DFT results

* (010) Ti$_5$V$_3$C$_2$N$_2$ surface in No. 8, 10.2 Å slab: r2SCAN+rVV10 density of states within about 0.2 eV of the Fermi level 0.552 states/eV per atom, spin polarisation near the Fermi level 5.81 %
* ordered Cs$_2$S$_{0.5}$Se$_{0.5}$ in No. 166, N$_{S}$ center, 1 out of 4: DFT-HSE06 (remark: doubtful: it includes the strain energy of another functional's geometry) substitution energy 5.8 eV
* Sc$_2$ZnAl$_3$ in No. 25, Li$_{Zn}$ center, 25% Li doping: DFT-r2SCAN density of states within about 0.4 eV of the Fermi level 0.504 states/eV per atom
* Sc$_5$As$_4$Se in No. 12: optPBE-vdW density of states within about 0.4 eV of the Fermi level 0.246 states/eV per atom
* Cd$_2$HfSnO$_6$ in No. 146, In$_{Sn}$ center, 1 out of 4: PET-OMat-S+D3(BJ) (machine-learned potential) substitution energy 1.7 eV
* PtNi$_{14}$Cu in No. 38, V$_{Ni}^{0}$ center (site 2 of 7), 48-atom supercell, referenced to the pure elements: DFT-PBEsol formation energy 1.7 eV
* CdZn$_2$S$_3$ in No. 8, Ag$_{Cd}$ center (site 2 of 2), 1 out of 6: r2SCAN+D3(BJ)-ATM (remark: doubtful: the moment doesn't fit the electron count, so bands are partly filled on this k-mesh) net spin moment of the cell 0.688 μB, largest spin moment on one atom 0.125 μB
* Cu2In in Cmcm, neutral Cu vacancy, 36-atom cell, Cu-rich: DFT-HSE06 (remark: doubtful: it includes the strain energy of another functional's geometry) formation energy 0.5 eV
* AgBrCl, Br$_{Cl}^{0}$ center in a sheet, periodic cell with 36 atoms: optB88-vdW (remark: doubtful) work function 6.3 eV
* Ga$_6$NP$_5$ in No. 156, V$_{P}^{0}$ center (site 5 of 5), periodic cell with 48 atoms: r2SCAN+D4 calculated gap between filled and empty levels 0.000 eV
* CuAg$_2$InP$_2$O$_8$ in No. 12: MACE-MPA-0 (machine-learned potential) formation energy -1.6 eV/atom
* ThSi2-type YSi$_2$ in No. 141: SCAN+rVV10 density of states within about 0.4 eV of the Fermi level 0.379 states/eV per atom
* BaMgSeSO$_8$ in No. 146: DFT-r2SCAN density 4.201 g/cm³, mean distance to the nearest neighbour 1.717 Å, lattice constant a 4.968 Å, lattice constant c 22.23 Å, mean distance from S to its 4 nearest neighbours 1.478 Å, mean distance from Se to its 4 nearest neighbours 1.651 Å
* ZnO in No. 160: DFT-r2SCAN volume 12 Å³/atom; vs experimental value: ZnO (P63mc): volume = 11.90 Å³/atom (298 K, diffraction)
* AgAl$_3$As$_2$Se$_2$ in No. 115, I$_{Se}$ center, 1 out of 8: r2SCAN+D4 calculated widest gap near the Fermi level 1.642 eV, calculated gap between filled and empty levels 0.000 eV
* Hf2CoNi in P4/mmm: DFT-r2SCAN density of states within about 0.4 eV of the Fermi level 0.938 states/eV per atom
* (010) Rh$_2$B surface in No. 62, 5.7 Å slab: SG4 work function 4.9 eV
* Cd$_5$ZnSe$_2$Te$_4$ in No. 156, V$_{Se}^{0}$ center (site 1 of 2), periodic cell with 48 atoms: DFT-HSE06 mean outward shift of the defect site's first shell of neighbours -0.222 Å, largest shift of a host atom 0.881 Å
* (110) Pt$_3$Au surface in No. 123, 7.9 Å slab: DFT-HSE06 density of states within about 0.2 eV of the Fermi level 0.582 states/eV per atom
* Sc3AsTe in P21/m, (010) surface, 3.9 Å film: DFT-r2SCAN calculated band gap 0.0 eV
* KVS$_2$O$_8$ in No. 148, F$_{O}$ center (4-fold site), 1 out of 32: SCAN+rVV10 calculated widest gap near the Fermi level 1.428 eV, calculated gap between filled and empty levels 0.000 eV
* InGa$_2$PSb$_2$ in No. 8: PET-OMAD-S (machine-learned potential) bulk modulus 52 GPa
* SrY$_3$Zn$_4$ in No. 123: HSE03 density of states within about 0.4 eV of the Fermi level 0.653 states/eV per atom
* (101) ordered Ba$_2$As$_{0.5}$P$_{0.5}$ surface in No. 123, 4.4 Å slab: DFT-PBEsol density of states within about 0.2 eV of the Fermi level 1.907 states/eV per atom
* Hf$_2$SnGeO$_8$ in No. 35, Ga$_{Sn}$ center, 1 out of 4: GAM substitution energy 1.3 eV
* LaPt$_2$Ag$_3$ in No. 191, Ag$_{Pt}^{0}$ center, 36-atom supercell, referenced to the pure elements: DFT-HSE06 (remark: doubtful: it includes the strain energy of another functional's geometry) formation energy 0.7 eV
* Ir$_2$Ni$_4$In$_2$C in No. 123, In$_{Ir}^{0}$ center, periodic cell with 36 atoms: DFT-PBEsol (remark: doubtful: the average over energy may be far from the value at the Fermi level itself, and can even change the other way) density of states within about 0.4 eV of the Fermi level 0.492 states/eV per atom
* (0001) heazlewoodite-type Ni$_3$Se$_2$ surface, 14.2 Å slab: DFT-r2SCAN work function 5.3 eV
* Pb$_2$CdO$_2$I$_2$ in No. 12: r2SCAN+rVV10 formation energy -1.2 eV/atom
* Cd$_2$Hg$_2$STe$_3$ in No. 25, V$_{Hg}^{0}$ center (next to 4 Te), 32-atom supercell, referenced to the pure elements: MACE-MPA-0 (machine-learned potential) formation energy 0.9 eV
* VMo$_2$NbO$_8$ in No. 65, Vac$_{O}^{0}$ center (next to 1 Mo, 1 Nb and 1 V), periodic cell with 24 atoms: DFT-HSE06 (remark: not the ground state; doubtful) net spin moment of the cell 6 μB, largest spin moment on one atom 1.942 μB
* ordered Ta$_{0.5}$Nb$_{0.5}$Sn$_2$ in No. 97: DFT-PBEsol volume 22 Å³/atom